Formula & Space group & System & Method & Remark & Result & experiment \\
\hline
InN$_4$ScY$_2$ & R$\bar{3}$m, rhombohedral & - & WC & - & calculated energy band gap 0.80 eV & - \\
BrCsIK & P4mm, tetragonal & (100) in-plane biaxial strain of -2% & WC & - & calculated smallest direct gap 4.027 eV & - \\
B11 TiAg & P4/nmm & - & GGA-PBEsol & - & calculated density 7.799 g/cm³; average nearest-neighbor distance ⟨d$_{NN}$⟩ 2.811 angstrom; unit-cell parameter a 2.862 angstrom; lattice parameter c 8.096 angstrom; average nearest-neighbor distance at the 12-coordinate Ag site 2.884 angstrom & a = 4.11 Å (tP4) \\
NbO$_{10}$PTa$_2$ & Pm, monoclinic & at the lattice parameters of Ta$_2$NbVO$_{10}$ & r²SCAN & - & calculated energy band gap 1.89 eV & - \\
Mg2HgZnO4 & P4mm & - & GGA-PBE & doubtful & DOS within ~0.2 eV of E$_F$ 0.046 states/eV per atom & - \\
NaS & P6$_3$/mmc, hexagonal & - & WC & - & DOS within ~0.2 eV of E$_F$ 1.946 states/eV per atom; ⟨v$_F$⟩ 1.288 10⁵ m/s; relative energy vs. the P$\bar{6}$2m polymorph 617.6 meV per atom & - \\
hexagonal GaN & - & - & GGA-PBE & - & calculated energy band gap 1.74 eV & band gap 3.5 eV (bulk) \\
PtTe$_4$Ti & P2/m, monoclinic & - & PBE+D3(BJ) & - & calculated density 8.192 g/cm³; average nearest-neighbor distance ⟨d$_{NN}$⟩ 2.723 angstrom; unit-cell parameter a 5.812 angstrom; unit cell dimension b 3.915 angstrom; lattice parameter c 6.710 angstrom; conventional unit-cell parameter β 90.48 ° & - \\
BaInScSi$_2$ & Cmmm, orthorhombic & (001) in-plane biaxial strain of +1.2% & GGA-PBE & doubtful & strain energy E$_s$ 1.252 meV per atom & - \\
MoSSe & - & sheet, -1% biaxial strain in its plane & HSE06@PBE & doubtful & ionisation energy 5.50 eV & - \\
La$_2$O$_3$ & P6/mmm, hexagonal & P321 before optimization & GGA-PBE & - & lowest optical-branch frequency at the BZ center (negative for an imaginary mode) 61.67 cm⁻¹; average ε$_∞$ 3.673 & La2O3 (P-3m1): electronic permittivity 4 (refractive index squared) \\
B$_2$LiZn & P$\bar{6}$m2, hexagonal & P = 6 GPa & GGA-PBE & - & atomic volume 9.9 Å^3/atom & - \\
CoO$_2$Zn & P3m1, trigonal & (0001) biaxial strain, ε$_∥$ = -3%, ε$_⊥$ = 0 & PET-OMat-S (machine-learned potential) & not the ground state & strain energy E$_s$ 21.18 meV per atom; average in-plane stress (tensile positive) -9.366 GPa & - \\
KNbO$_3$ & P4mm, tetragonal & ε = +2% along [100], all other strain components zero & GGA-PBEsol & - & calculated energy band gap 1.51 eV & - \\
Zr2CrB2 & P4/mbm & +3% biaxial strain in the (001) plane, other dimensions held & GGA-PBEsol & not the ground state & magnetic moment 0.20 Bohr magnetons per atom & - \\
Mg$_2$O$_6$SiZr & R3, rhombohedral & - & r²SCAN & - & formation energy -3.17 eV per atom & - \\
CsCl-type AlRu & - & -1.2% axial strain in the [001] direction & r²SCAN & - & calculated energy band gap 0.00 eV & unstrained AlRu (Pm-3m): band gap 0 eV (metallic, no gap) \\
2H-CuO$_2$Sc & P6$_3$/mmc, hexagonal & (10$\bar{1}$0) biaxial strain, ε$_∥$ = +2.4%, ε$_⊥$ = 0 & B3LYP & - & calculated energy band gap 4.07 eV & unstrained CuO2Sc (phase not stated): optical gap 3.3 eV \\
B$_4$Ir$_6$LaLu & P6/mmm, hexagonal & -1.5% axial strain in the [0001] direction & GGA-PBE & - & mean strain normal to the load axis 0.510 % & - \\
HgMgTe$_{10}$ & C2/m, monoclinic & P = 1 GPa & PET-OMAD-S (machine-learned potential) & - & atomic volume 30.1 Å^3/atom & - \\
Hf3Ge2 & P4/mbm & -3% biaxial strain in the (110) plane & r²SCAN & - & unit-cell parameter a 7.095 angstrom; lattice parameter c 3.591 angstrom; calculated density 12.52 g/cm³; average nearest-neighbor distance ⟨d$_{NN}$⟩ 2.667 angstrom; d$_{min}$(Ge–first shell) 2.534 angstrom; longest center-to-vertex distance in the Ge coordination polyhedron 2.830 angstrom & unstrained Hf3Ge2 (U3Si2 type, P4/mbm): a = 7.06, c = 3.72 Å \\
CdSSeZn & P3m1, trigonal & - & Stillinger-Weber (force field) & - & atomic volume 23.8 Å^3/atom & - \\
CdCl$_2$ & R$\bar{3}$m, rhombohedral & (0001) in-plane biaxial strain of +3% & PET-OMat-S+D3(BJ) (machine-learned potential) & - & strain energy E$_s$ 8.521 meV per atom; average in-plane stress (tensile positive) 1.736 GPa & - \\
CuMgZn & Imma, orthorhombic & +3.6% axial strain in the [100] direction & GGA-PBE & - & DOS within ~0.2 eV of E$_F$ 0.265 states/eV per atom; axial stress under uniaxial loading (tensile positive) 3.869 GPa & - \\
NaPb & P4/mmm & - & GGA-PBEsol & - & DOS within ~0.2 eV of E$_F$ 0.461 states/eV per atom; ⟨v$_F$⟩ 10.46 10⁵ m/s & - \\
I$_6$Na$_2$PbSn & P4/mmm, tetragonal & P = 1.5 GPa & PBE0@PBE & - & calculated smallest direct gap 1.189 eV & - \\
InAlO3 & R3m & - & GGA-PBE & - & lowest optical-branch frequency at the BZ center (negative for an imaginary mode) 176.8 cm⁻¹ & - \\
GaO$_4$SrY & I4mm, tetragonal & - & GGA-PBE & - & lowest optical-branch frequency at the BZ center (negative for an imaginary mode) -84.16 cm⁻¹; average ε$_∞$ 4.404 & - \\
BaO$_6$RuSrTi & P4mm, tetragonal & (110) in-plane biaxial strain of -2.25% & vdW-DF2 & doubtful & spin polarization ratio near the Fermi energy 10.18 %; maximum site-projected spin moment 0.309 Bohr magnetons & - \\
ReCrO3F2 & P21/m & - & PBE+U & - & maximum site-projected spin moment 3.680 Bohr magnetons & - \\
stannite Cu$_2$GeHgS$_4$ & I$\bar{4}$2m, tetragonal & - & GGA-PBEsol & - & atomic volume 19.5 Å^3/atom & volume 19.84 Å³/atom (diffraction) \\
CdMn$_2$Se$_4$Zn & Pm, monoclinic & (100) in-plane biaxial strain of +3% & MACE-MPA-0 (machine-learned potential) & - & strain energy E$_s$ 11.29 meV per atom; average in-plane stress (tensile positive) 2.258 GPa & - \\